Computed values

PET-OMat-S (machine-learned potential) predicts that orthorhombic Sr2ZnBi2 [Cmc21] has a formation energy of -0.67 eV/atom.
LAK gives tetragonal TiPt6Pd [P4/mmm] (biaxially strained by +2% in the (001) plane) a density of states within about 0.2 eV of the Fermi level of 0.873 states/eV per atom.
PBEsol predicts that rhombohedral Mg2CdZnS4 [R3m] (remark: without LO-TO splitting) has a highest zone-center phonon of 369 cm-1.
HSEsol predicts that Pt3Au2Cu [P-3m1] (-1.5% uniaxial strain along [1-100]) has a volume of 14.9 Å³/atom.
HSE06 predicts that hexagonal TiPtAl [P63/mmc] (remark: without LO-TO splitting) has a highest zone-center phonon of 344 cm-1.
r2SCAN predicts that monoclinic Sc2C3N6 [C2/m] has a hole mass (harmonic mean over directions) of 1.216 m_e, a shear modulus (Hill average) of 58.23 GPa, a Young's modulus (Hill average) of 151.4 GPa, a Poisson's ratio (Hill average) of 0.300 and a longitudinal speed of sound in a polycrystal of 8.400 km/s.
PET-MAD-S 1.6 (machine-learned potential) gives CuGa3Sb2Te2 [P-4m2] a lowest optical phonon at the zone centre (negative if imaginary) of 50.81 cm⁻¹, a mean lattice thermal conductivity at 300 K of 16.77 W/(m K), a lattice thermal conductivity across the c axis at 300 K of 17.88 W/(m K), a lattice thermal conductivity along the c axis at 300 K of 14.56 W/(m K) and a mean lattice thermal conductivity at 300 K with a single isotope of each element of 17.16 W/(m K).
HSE06 predicts that trigonal HfV2Rh9 [P-3m1] (biaxially strained by +1.6% in the (0001) plane) has a calculated band gap of 0.00 eV.
TM gives rhombohedral HgZn4Te5 [R3m] a calculated smallest direct gap of 0.660 eV.
PBEsol gives trigonal RbNaAsH [P3m1] a hole mass (harmonic mean over directions) of 1.024 m_e, a shear modulus (Hill average) of 9.66 GPa, a Young's modulus (Hill average) of 24.13 GPa, an elastic constant C11 of 40.32 GPa and an elastic constant C12 of 14.41 GPa.
HISS+SOC gives monoclinic InGa3AsSb3 [Cm] a volume of 23.1 Å³/atom.
Experimentally, KTaO3 (Pm-3m) has a volume of 12.69 Å³/atom (298 K, diffraction). PBEsol predicts that rhombohedral KTaO3 [R-3] has a volume of 15.1 Å³/atom.